EAM (force field) run on CoAu3 in No. 166 finished: Hill-averaged shear modulus G_H = 36.70 GPa, Young's modulus (Voigt–Reuss–Hill average) = 102.9 GPa, elastic stiffness c11 = 239.9 GPa, elastic stiffness c12 = 152.2 GPa, elastic stiffness c13 = 136.3 GPa, elastic stiffness c33 = 239.2 GPa
PBEsol run on ScZn2 in P6/mmm, -2% biaxial strain in the (0001) plane (remark: without LO-TO splitting) finished: ω_max(Γ) = 249 1/cm
PBEsol+D3 run on InPS3Se in No. 1 finished: hole effective mass (harmonic mean over directions) = 0.787 m_0
HISS run on InGaS3 in P21/m, on the lattice of InGaSe3 finished: theoretical lowest direct band-gap energy E_dir = 2.214 eV [observed: unstrained InGaS3 (P61): band gap 2.73 eV (imaging spectroscopic ellipsometry)]
SG4 run on Ag2CdGeSeTe3 in No. 8 (remark: without LO-TO splitting) finished: ω_max(Γ) = 239 1/cm
SevenNet-0 (machine-learned potential) run on Cd4Hg2Se2TeS3 in No. 5 (remark: without LO-TO splitting) finished: ω_max(Γ) = 237 1/cm
r2SCAN run on Ta2S5 in C2/m finished: theoretical density = 4.127 g/cm^3, mean nearest-neighbour distance = 2.291 angstrom, cell length a = 9.733 angstrom, unit cell dimension b = 8.308 angstrom, lattice constant c = 6.579 angstrom, conventional-cell β = 127.8 degrees
optB88-vdW run on wurtzite ZnO (remark: without LO-TO splitting) finished: ω_max(Γ) = 550 1/cm [observed: highest zone-centre phonon 552 cm⁻¹ (the silent B1 mode, at 10 K, by inelastic neutron scattering, on a single crystal)]
LDA run on ScNi5 in No. 216, (111) in-plane biaxial strain of -0.8% finished: atomic volume = 11 Å^3/atom [observed: unstrained ScNi5 (P6/mmm): volume 12.34 Å³/atom (diffraction)]
r2SCAN run on KCaP in P4/nmm finished: heat of formation = -0.8 eV atom⁻¹
PET-OMat-S (machine-learned potential) run on Co3Ag2Al in No. 12 finished: atomic volume = 14 Å^3/atom
SG4 run on CaYCu2Ge2 in No. 164 finished: atomic volume = 19 Å^3/atom